## Ga3AlN4 (space group Pm), -3% biaxial strain in the (001) plane
DFT (PBE) results
theoretical min. direct gap: 2.398 eV
expt.: Ga3AlN4 (alloy, P63mc): band gap = 3.95 eV (film, 106 nm, 300 K, spectroscopic ellipsometry)

## SnPbGe2Se4 (space group Pm), +2.25% biaxial strain in the (001) plane, other dimensions held
HSE03 results
theoretical min. direct gap: 1.022 eV

## ScBN2 (space group P3m1), on the lattice of AlBN2
hybrid DFT (HSE06) results
theoretical min. direct gap: 2.864 eV

## Ba2SnZrO6 (space group P4/mmm, #123)
SCAN results
theoretical min. direct gap: 3.200 eV
expt.: BaZr0.5Sn0.5O3 (alloy, Pm-3m): band gap = 4.2 eV (UV-vis diffuse reflectance at room temperature)

## CuAlSb2P2 (space group C2)
DFT (r2SCAN) results
theoretical min. direct gap: 1.096 eV

## zinc-blende CdSe (space group F-43m)
HSEsol results
theoretical min. direct gap: 1.377 eV
expt.: band gap = 1.67 eV (zincblende)

## LaScAl2O6 (space group R32)
DFT (PBEsol) results
theoretical min. direct gap: 3.821 eV

## TiO2 (space group P6_222, #180), ε_biax = -1% in the (10-10) plane
GFN1-xTB (tight binding) results
theoretical min. direct gap: 3.224 eV
expt.: unstrained TiO2 (anatase, I41/amd): smallest direct gap = 3.98 eV (experiment quoted from earlier work)

## KBiO2 (space group R-3m, #166), at 2.5 GPa
HSE06@PBE results
theoretical min. direct gap: 2.876 eV

## InGaO3 (space group R32, #155), ε_biax = -1.5% in the (11-20) plane
HSE06@PBE results
theoretical min. direct gap: 3.138 eV
expt.: unstrained InGaO3 (β-Ga2O3 type, C2/m): band gap = 3.3 eV (approximate)

## LaYAl2O6 (space group I-42m), -1.2% uniaxial strain along [100]
HSE06@PBE results
theoretical min. direct gap: 5.384 eV

## InAg7O4 (space group P2/m)
DFT (PBE) results
theoretical min. direct gap: 1.055 eV

## WSe2, two-dimensional crystal, in the unit cell of WS2
HSE03 results
theoretical min. direct gap: 2.598 eV

## TiSiO4 (space group C2, #5)
HSEsol results
theoretical min. direct gap: 5.519 eV

## SnGe2SiO8 (space group C2/m, #12), uniaxial strain ε = +1% along [001]
DFT (PBEsol) results
theoretical min. direct gap: 1.816 eV

## ordered Ga0.25Al0.75N (space group Pm, #6), +1.2% shear deformation between [100] and [010]
DFT (PBEsol) results
theoretical min. direct gap: 3.447 eV
expt.: Ga0.25Al0.75N (alloy, wurtzite, P63mc): band gap = 5.25 eV (film, 300 K, deep-UV photoluminescence)